Calculations on BN in F-43m (+3.6% uniaxial strain along [001]) with non-SCC DFTB (tight binding) yield a volume of 6.5 Å³ per atom. In experiments on unstrained BN (F-43m), the volume is 5.91 Å³/atom (diffraction).
Calculations on AgPt₈ in I4/mmm (with the lattice vectors of Pt₈Cu) with DFT-PBEsol yield a lowest optical phonon at the zone centre (negative if imaginary) of 107.5 cm⁻¹.
Calculations on PbGe₉ in Cm with DFT (LDA) yield a computed band gap of 0.00 eV.
With DFT (r2SCAN), we obtain for AuAgBa₂P₂ in P-6m2 a formation energy of -0.96 eV per atom.
Calculations on HfSi₃C₄ in P-4m2 with mBEEF yield a mean electron effective mass of 0.37 electron masses.
Calculations on AuRb₅O₂Te in P4/mmm with DFT (r2SCAN) (remark: without LO-TO splitting) yield a highest zone-center phonon frequency of 584 cm⁻¹.
Calculations on Ca6ZrSe2S6 in Fm-3m with DFT-PBEsol yield a mean electron effective mass of 0.59 electron masses.
Calculations on HfK₂BaSe₃S in P1 with MACE-MPA-0 (machine-learned potential) yield a formation energy of -1.52 eV per atom.
Calculations on SnNiF₆ in R-3 (-1% uniaxial deformation along [0001]) with MACE-MPA-0 (machine-learned potential) yield an energy relative to the unstrained cell of 0.308 meV/atom and a uniaxial stress, positive in tension of -0.703 GPa.
With DFT (LDA), we obtain for MnP-type PtGe in Pnma (ε_biax = -1.5% in the (100) plane) a density of states within about 0.2 eV of the Fermi level of 0.247 states/eV per atom.
With CAM-B3LYP+SOC, we obtain for HgZn3Se2Te2 in R3m (+1% uniaxial strain along [1-100]) a computed band gap of 2.42 eV.
With r2SCAN0, we obtain for ThSrF₆ in R-3 a volume of 25.1 Å³ per atom.
With hybrid DFT (HSE06), we obtain for FeBaSO in P2₁/m a mean distance from the Fe site to its 2 nearest neighbours of 1.914 Å.
With vdW-DF, we obtain for ZrPdAg in P4/nmm a density of states within about 0.2 eV of the Fermi level of 0.609 states/eV per atom.
With PET-OMAD-S (machine-learned potential), we obtain for AlTa₃C in Cmcm a shear modulus (Hill average) of 96.54 GPa, a Young's modulus (Hill average) of 248.3 GPa, a Poisson's ratio (Hill average) of 0.286, a longitudinal speed of sound in a polycrystal of 4.936 km/s, a transverse speed of sound in a polycrystal of 2.704 km/s and an elastic Debye temperature of 366.9 K.
With DFT (r2SCAN), we obtain for PbK₃Se₃ in C2/m (remark: doubtful) a mean electronic relative permittivity of 5.089 and a long-wavelength refractive index (mean over directions) of 2.256.